Calculated properties

MACE-MPA-0 (machine-learned potential) gives NaTlTeSe4 (space group Cm) a volume of 30.5 Å³ per atom.
HSE03 gives Ag3Zn2Al (space group Cmmm) a volume of 16.1 Å³ per atom.
HSE06 predicts that GeTe2 (space group Pbcn) has a volume of 30.7 Å³ per atom.
r2SCAN-L gives GaAl3N4 (space group Amm2) (-1% uniaxial strain along [100]) a volume of 10.6 Å³ per atom.
WC gives Al4P3Sb (space group P3m1) a volume of 22.8 Å³ per atom.
r2SCAN+rVV10 predicts that h-BN (space group P63/mmc) (+0.5% uniaxial strain along [11-20]) has a volume of 8.8 Å³ per atom. Experimentally, unstrained BN (P63/mmc) has a volume of 9.04 Å³/atom (diffraction).
LDA+U predicts that Mo2CrS2Se4 (space group P3m1) (-1% biaxial strain in the (0001) plane) (remark: not the ground state; doubtful) has a volume of 18.4 Å³ per atom.
AM05 gives Ga2AlSb3 (space group I-4m2) a volume of 29.4 Å³ per atom.